Calculated properties

Y2InGaO6 (P-6m2) | WC | CBM effective mass 0.38 m0
Nb2W5 (C2/m), -1% (010) biaxial strain | MACE-MPA-0 (machine-learned potential) | cell volume per atom 16.4 Å³/atom
In4YB3N8 (P3m1) | MACE-MPA-0 (machine-learned potential) | ΔH_f 0.11 eV/atom
ZnCl2 (R-3m) | PBE+D3(BJ) (remark: doubtful) | harmonic mean of the directional hole effective masses 1.776 m0
tungsten diarsenide (WAs2) (C2/m), uniaxial [100] strain of +1.5% | r2SCAN meta-GGA | calculated bandgap energy 0.00 eV
Pd4AuAgSn4 (Pm), strained +4.5% in shear between [100] and [010] | LAK | DOS near E_F (about ±0.2 eV) 0.303 states/eV per atom
Nb2Si3C5 (R3m) | DFT (PBE) | a-axis length 3.195 angstrom | c lattice constant 40.74 angstrom | crystal density 4.566 g/cm3 | mean nearest-neighbor separation 1.956 angstrom
Sb4S3Te3 (C2/m) | r2SCAN+D4 | ΔH_f -0.17 eV/atom
CSi7 (P-43m) | r2SCAN meta-GGA | DOS near E_F (about ±0.2 eV) 0.035 states/eV per atom | arithmetic mean of the Voigt and Reuss shear moduli 82.81 GPa | VRH Young's modulus 199.8 GPa | elastic stiffness c11 198.4 GPa | elastic stiffness c12 70.95 GPa | elastic stiffness c44 98.65 GPa
W2Se3Te (P3m1), P = 4 GPa | LAK | calculated bandgap energy 0.84 eV
AlB2P2Sb (P3m1) | HSE06@PBE | calculated bandgap energy 1.10 eV
L11 PdPt (R-3m), strained +3% in shear between [11-20] and [0001] | vdW-DF-C09 | DOS near E_F (about ±0.2 eV) 1.749 states/eV per atom | mean magnitude of the group velocity on the Fermi surface 3.574 10⁵ m/s
Ti3Co3Ge2Si (P-62m), +0.5% (0001) biaxial strain | DFT (PBEsol) (remark: doubtful: the average over energy may be far from the value at the Fermi level itself, and can even change the other way) | DOS near E_F (about ±0.2 eV) 0.878 states/eV per atom
MgZrAgTl (F-43m) | PET-OMat-S (machine-learned potential) | cell volume per atom 21.2 Å³/atom
MgZnO2 (P-6m2), uniaxial [0001] strain of +0.8% | PW91 | calculated E_g^dir 2.041 eV [expt.: MgZnO2 (alloy, P63mc): band gap = 4.5 eV (film)]
cubic lanthanum aluminum oxide, uniaxial [110] strain of +3% | PBE+D4 | cell volume per atom 11.0 Å³/atom [expt.: unstrained LaAlO3 (Pm-3m): volume = 11.11 Å³/atom (diffraction)]
Ti2PbC (P6_3/mmc), +1.5% biaxial strain parallel to (0001), zero out-of-plane strain | DFT (PBEsol) | DOS near E_F (about ±0.2 eV) 0.561 states/eV per atom | E_strain 6.178 meV per atom | mean biaxial stress (tension positive) 5.056 GPa
Cd3SSeTe (P3m1), -1% (11-20) biaxial strain | Stillinger-Weber (force field) | cell volume per atom 28.3 Å³/atom
Sb2S2Te (I4/mmm), P = 6 GPa | PET-MAD-S 1.6 (machine-learned potential) | cell volume per atom 23.3 Å³/atom
AuCu I, -0.5% (001) biaxial strain | DFT (PBEsol) | a-axis length 2.786 angstrom | c lattice constant 3.708 angstrom | crystal density 15.03 g/cm3 | mean nearest-neighbor separation 2.706 angstrom | shortest bond length from Au to its first coordination sphere 2.706 angstrom | distance from gold to the furthest atom in its first coordination sphere 2.786 angstrom [expt.: unstrained AuCu (tetra-auricupride, P4/mmm): density = 15.03 g/cm³; unstrained AuCu (P4/mmm): a = 2.8, c = 3.67 Å (diffraction)]
Se3Cl2 (P2_1/c), uniaxial [100] strain of -1.2% | r2SCAN+D3(BJ) | a-axis length 6.881 angstrom | unit-cell parameter b 7.961 angstrom | c lattice constant 10.83 angstrom | crystal density 3.932 g/cm3 | mean nearest-neighbor separation 2.301 angstrom | shortest bond length from Se to its first coordination sphere 2.222 angstrom
ScTaN2F2 (P-4m2), lattice fixed to that of YTaN2F2 | GW (G₀W₀@PBE) | calculated bandgap energy 3.64 eV
SnSi4C5 (I-4m2), -1.5% biaxial strain in the (100) plane | DFT-LDA (remark: doubtful) | CBM effective mass 0.37 m0
BaSrHfPbO6 (F-43m) | DFT (PBE) (remark: doubtful: it includes the strain energy of another functional's geometry) | ΔH_f -2.46 eV/atom
Na2TaNbO6 (P4/m), +1% (001) biaxial strain | DFT (PBE) | a-axis length 5.598 angstrom | c lattice constant 3.974 angstrom | crystal density 5.545 g/cm3 | mean nearest-neighbor separation 2.114 angstrom | shortest bond length from Na to its first coordination sphere 2.590 angstrom | distance from sodium to the furthest atom in its first coordination sphere 3.038 angstrom
GaAlO3 (R3m), -0.8% (11-20) biaxial strain | DFT (PBEsol) | harmonic mean of the directional hole effective masses 0.812 m0 | E_strain 1.431 meV per atom | mean biaxial stress (tension positive) -2.727 GPa
MnFeCoPd (Amm2), -3% (001) biaxial strain | DFT (PBE) | cell volume per atom 12.8 Å³/atom
InGaSb2 (P3m1), -3% biaxial strain in the (10-10) plane | DFT (PBEsol) | c lattice constant 7.131 angstrom | crystal density 5.839 g/cm3 | mean nearest-neighbor separation 2.660 angstrom | shortest bond length from Ga to its first coordination sphere 2.615 angstrom | distance from gallium to the furthest atom in its first coordination sphere 2.700 angstrom | strain along the (10-10) plane normal 2.434 %
Sr3Hf2ZrO9 (P4/mmm) | DFT (PBEsol) | cell volume per atom 13.9 Å³/atom
TiTaO4 (P-4m2) | DFT (PBEsol) | ΔH_f -2.79 eV/atom
NaPt3B (P6/mmm) | DFT (PBE) | DOS near E_F (about ±0.2 eV) 0.306 states/eV per atom
Mn4GaAlB4 (Cmmm), -1% biaxial strain in the (010) plane | MACE-MPA-0 (machine-learned potential) | cell volume per atom 9.1 Å³/atom